According to SevenNet-l3i5 (machine-learned potential), MgLa2SiO6 (R-3) (remark: without LO-TO splitting) has an ω_max(Γ) of 737 1/cm.

At the DFT-PBEsol level, SrAlF6 (Fm-3m) (+3.6% biaxial strain in the (001) plane, other dimensions held) (remark: without LO-TO splitting) shows an ω_max(Γ) of 574 1/cm.

At the hybrid DFT (HSE06) level, InGa3PSb2As (Pmm2) (-3% uniaxial strain along [001]) (remark: without LO-TO splitting) shows an ω_max(Γ) of 319 1/cm.

According to EAM (force field), Zr2Co (I4/mcm) (remark: doubtful: it relaxed to a cell whose proportions differ from the given one's by over 8%; without LO-TO splitting) has an ω_max(Γ) of 267 1/cm.

At the r2SCAN+D3(BJ) level, aluminum orthoniobate (I-4m2) (started as Imm2) (remark: without LO-TO splitting) shows an ω_max(Γ) of 714 1/cm.

At the DFT (r2SCAN) level, TlCoCl3 (P63/mmc) (remark: doubtful: the cells may be in different spin or electronic states, so their differences needn't come from the stated change; without LO-TO splitting) shows an ω_max(Γ) of 287 1/cm.

According to HISS, WAlO4 (Cmmm) (remark: without LO-TO splitting) has an ω_max(Γ) of 933 1/cm.

At the SevenNet-l3i5 (machine-learned potential) level, Lu2Ni2Al (Immm) (remark: without LO-TO splitting) shows an ω_max(Γ) of 298 1/cm.

At the rVV10 level, VSTe (P3m1) (on the lattice of SnSTe) (remark: without LO-TO splitting) shows an ω_max(Γ) of 245 1/cm.

According to modified Tersoff (force field), BC8 elemental silicon (-1.5% uniaxial strain along [001]) (remark: without LO-TO splitting) has an ω_max(Γ) of 520 1/cm. Measurements on unstrained Si (Fd-3m) find a highest zone-centre phonon of 520 cm⁻¹ (Raman scattering).

At the PET-OMAD-S (machine-learned potential) level, hafnium(IV) oxide (C2/m) (remark: without LO-TO splitting) shows an ω_max(Γ) of 830 1/cm. When HfO2 (P21/c) is measured, the highest zone-centre phonon is 773 cm⁻¹ (Raman scattering).

According to PET-OMAD-S (machine-learned potential), TiRuPt (P63/mmc) (remark: without LO-TO splitting) has an ω_max(Γ) of 264 1/cm.

According to DFT-PBEsol, In2GeS (I-42d) (remark: without LO-TO splitting) has an ω_max(Γ) of 242 1/cm.

At the DFT-PBEsol level, Ba3Lu4O9 (R32) (+2% biaxial strain in the (0001) plane) (remark: without LO-TO splitting) shows an ω_max(Γ) of 652 1/cm.

According to Stillinger-Weber (force field), Zn2SSe (I-42d) (+0.5% biaxial strain in the (110) plane) (remark: without LO-TO splitting) has an ω_max(Γ) of 441 1/cm.

According to PET-OMat-S+D3(BJ) (machine-learned potential), Mn2CoAl (F-43m) (+1.5% biaxial strain in the (110) plane) (remark: without LO-TO splitting) has an ω_max(Γ) of 378 1/cm.

At the DFT (r2SCAN) level, In3PAsSb (Imm2) (remark: without LO-TO splitting) shows an ω_max(Γ) of 289 1/cm.

At the DFT-PBEsol level, stannous selenide (P21/m) (at 1.5 GPa) (remark: without LO-TO splitting) shows an ω_max(Γ) of 169 1/cm.

At the optB88-vdW level, Zr2Se (P63/mmc) (remark: without LO-TO splitting) shows an ω_max(Γ) of 242 1/cm.

According to HSE06+D3(BJ), GeSe2 (R-3m) (on the lattice of HfSe2) (remark: without LO-TO splitting) has an ω_max(Γ) of 291 1/cm.

According to DFT-PBEsol, Cd2I3Cl3 (C2) (remark: without LO-TO splitting) has an ω_max(Γ) of 260 1/cm.

At the DFT (LDA) level, YNiBi (P63/mmc) (remark: without LO-TO splitting) shows an ω_max(Γ) of 224 1/cm.

According to DFT (r2SCAN), γ-MoC (P-6m2) (+2% biaxial strain in the (0001) plane) (remark: without LO-TO splitting) has an ω_max(Γ) of 578 1/cm.

According to PET-OMAD-S (machine-learned potential), Hf2MnRh (P4/mmm) (remark: without LO-TO splitting) has an ω_max(Γ) of 240 1/cm.